Within r2SCAN meta-GGA, the (001) facet of tetragonal Al2Co3Si (space group P4/mmm) (terminated by a half layer of Si, with Co beneath) is found to have a moment within spheres of topmost atoms (Co) of 0.03 μB. La_i in orthorhombic RhLaO3 (in the growth that favours it most) was studied in r2SCAN with HSE06 band edges (remark: further charges may be stable), where its formation energy with Fermi level in mid gap equals 8.03 eV. cubic RuMg6O8 (space group Fm-3m) was studied in r2SCAN meta-GGA, where its energy above hull equals 38 meV/atom, its cohesive energy equals 5.20 eV/atom and its density equals 4.13 g/cm³. The (010) facet of orthorhombic LaTe3 (space group Cmcm) (terminated by 2 Te, with La beneath) was studied in r2SCAN+rVV10, where its work function equals 5.21 eV. When LaTe3 (Cmcm) is measured, the work function is 4.7 eV (film, 20 nm, (010) face, Kelvin probe force microscopy immediately after exfoliation). Within r2SCAN meta-GGA, the (210) surface of CoS2 (space group Pa-3) (ending in S over S and Co) is found to have a work function of 5.37 eV. Within r2SCAN+rVV10, the (001) facet of orthorhombic BaBAsS4 (space group Pnma) (Ba-terminated, with 2 S beneath) is found to have a surface energy of 0.32 J/m². The (100) facet of tetragonal CuMn2Ti3 (space group P4/mmm) (Mn2Cu-terminated, with 3 Ti beneath) was studied in r2SCAN meta-GGA, where its work function equals 3.81 eV. F_O–O_i in α-Al2O3 was studied in PBE0 (remark: the host may rearrange around F_O–O_i(+1)), where its binding energy (positive if they attract) (F_O(+1) + O_i(0) → F_O–O_i(+1)) equals 0.44 eV. Within r2SCAN+rVV10 with HSE06 band edges, Ho_In in tetragonal In2Se2S (space group I41md) (remark: 4f levels left out) is found to have a transition level above valence band (+1/0) of 0.28 eV, a transition level below conduction band (+1/0) of 2.07 eV, a transition level above valence band (0/-2) of 2.07 eV and a transition level below conduction band (0/-2) of 0.28 eV. Within r2SCAN with HSE06 band edges, O_i in corundum-type In2O3 (in the growth that favours it most) is found to have a formation energy with Fermi level in mid gap of 2.99 eV. Within r2SCAN meta-GGA, neutral Va_As in triclinic Cu3As2O8 (space group P-1) (As-rich) is found to have a formation energy of 7.44 eV. Within HSE06 hybrid DFT, N_Te–P_Te in sphalerite ZnTe (remark: a lower state of N_Te–P_Te(+1) may be missing) is found to have a metastable transition level above valence band (+1/0) of 0.26 eV and a metastable transition level below conduction band (+1/0) of 1.98 eV. Within r2SCAN+rVV10, monoclinic CeAg2NaCl8 (space group P2/m) is found to have a volume of 25.8 Å³ per atom. The (010) facet of triclinic SrSe2O5 (space group P-1) (O-terminated, with O and O beneath, from the bulk band edges) was studied in r2SCAN meta-GGA, where its ionization potential equals 7.40 eV. Within r2SCAN meta-GGA, the (01-12) facet of rhombohedral Al2S3 (space group R-3c) (S-terminated, with Al beneath, from the bulk band edges) is found to have an electron affinity of 3.59 eV. Within r2SCAN with HSE06 band edges, Si_Sb in monoclinic AgGeSbO5 (space group C2/c) (in the growth that favours it most) (remark: further charges may be stable) is found to have a formation energy with Fermi level in mid gap of 2.32 eV. Within HSE06 hybrid DFT, the (0001) surface of BaGa(BO3)F2 (space group P63/m) (ending in GaBO3 over F, from the bulk band edges) is found to have an ionization potential of 8.58 eV. Within r2SCAN meta-GGA, the (010) facet of monoclinic GaZnAgS3 (space group Cm) (GaZnAgS3-terminated, with GaZnAgS3 beneath) is found to have an outer atoms move out from slab middle (Ga) of -0.47 Å, an outer atoms move out from slab middle (Zn) of -0.48 Å and an outer atoms move out from slab middle (Ag) of -0.48 Å. Within r2SCAN meta-GGA, the (041) facet of orthorhombic RuGd2B6 (space group Pbam) (B-terminated, with 2 B beneath) is found to have a moment within spheres of topmost atoms (Gd) of 7.02 μB. Y vacancy in Y3TaO7 (space group C2221) (site 4a at -0.03 0 0, in the growth that favours it most) was studied in r2SCAN with HSE06 band edges, where its formation energy with Fermi level in mid gap equals 1.28 eV. trigonal CrGa2Te4 (space group P-3m1) was studied in r2SCAN+rVV10, where its layer thickness between outermost nuclei equals 10.47 Å, its layer strain when freed equals 0.0 %, its layer spacing in the crystal equals 13.87 Å and its shortest contact between layers equals 4.13 Å. Mn at infinite dilution in orthorhombic RhZr (space group Pnma) was studied in r2SCAN meta-GGA (remark: it replaces Rh), where its heat of solution at saturation equals 0.66 eV, its change of volume equals 2.0 Å³ per solute atom and its solute moment equals 3.5 μB. Within r2SCAN meta-GGA, neutral Va_In in monoclinic In4P6N12S (space group Cm) (site 2a at 0 0 0, In-rich) is found to have a unrelaxed formation energy of -0.22 eV and a change of net moment of 1 μB. Within r2SCAN meta-GGA, a neutral Si vacancy in Hf3SiO8 (space group I-42m) (Si-rich) is found to have a change of net moment of 0.0 μB.